DFT results

When Ag3 K1 S2 (C2/m) is calculated with DFT (r2SCAN), the volume is 22.3 Å^3/atom.
When F6 Na3 Rh1 (C2/m) is calculated with DFT (r2SCAN), the volume is 14.3 Å^3/atom.
When Ba2Co2O5 (C2/c) is calculated with PBE+U, the volume is 15.1 Å^3/atom.
We ran DFT (r2SCAN) on LuPtSn (F-43m) and found that its volume is 23.1 Å^3/atom.
When Nd1 Rb1 S2 (R-3m) is calculated with r2SCAN+rVV10, the volume is 29.1 Å^3/atom. As measured, it has a volume of 29.06 Å³/atom (293 K, diffraction).
When I1 Rh1 Th1 (P4/nmm) is calculated with r2SCAN+rVV10, the volume is 28.8 Å^3/atom.
We ran DFT (r2SCAN) on NaPt3H4 (Pm-3n) and found that its volume is 9.6 Å^3/atom.
We ran hybrid DFT (HSE06) on ordered Cs0.5K0.5ClO4 (Pm) and found that its volume is 18.2 Å^3/atom.
When YMnNi (P63/mmc) is calculated with DFT (r2SCAN), the volume is 18.9 Å^3/atom.
When Cr1 F9 K2 Ni2 (P4mm) is calculated with DFT-PBE, the volume is 13.8 Å^3/atom.
When Fe11 Pt3 Rh2 (Pm-3m) is calculated with DFT (r2SCAN), the volume is 13.1 Å^3/atom.
We ran DFT-PBE on B1 Ir3 Tm1 (Pm-3m) and found that its volume is 14.8 Å^3/atom.
When Li1 Sc1 Sn1 (P63/mmc) (ISPIN = 1) is calculated with DFT (r2SCAN), the volume is 20.1 Å^3/atom.
When Cs1 P2 S7 V1 (C2) is calculated with DFT-PBE, the volume is 27.6 Å^3/atom. As measured, it has a volume of 24.78 Å³/atom (293 K, diffraction).
We ran r2SCAN+U on Mo1 O6 Sr2 V1 (P21/c) and found that its volume is 12.2 Å^3/atom.
When As2 Co2 K1 (I4/mmm) is calculated with r2SCAN+rVV10, the volume is 18.7 Å^3/atom.
We ran DFT (r2SCAN) on Cs3NbIn2Sn3 (Cmcm) and found that its volume is 41.5 Å^3/atom.
We ran DFT (r2SCAN) on MoSi2-type OsAl2 (ISPIN = 1) and found that its volume is 13.8 Å^3/atom.
When ordered Cs0.5Rb0.5AuI3 (Cm) is calculated with HSEsol, the volume is 41.9 Å^3/atom.
We ran DFT (r2SCAN) on Rh1 Si3 Sr2 (P6/mmm) and found that its volume is 22.9 Å^3/atom.
We ran DFT-PBE on B1 Co1 (I41/amd) and found that its volume is 7.8 Å^3/atom. As measured, B1 Co1 (Pnma) has a volume of 7.86 Å³/atom (diffraction).
When Cr1 F6 Nb1 (P4/mmm) is calculated with r2SCAN+U, the volume is 15.9 Å^3/atom. Measurements on Cr1 F6 Nb1 (I4/mmm) find a volume of 16.22 Å³/atom (293 K, diffraction).
When TcOCl2·2H2O (I222) is calculated with r2SCAN+rVV10, the volume is 12.4 Å^3/atom.
When Li1 Mn1 O1 (I4/mmm) is calculated with DFT-PBE, the volume is 11.7 Å^3/atom.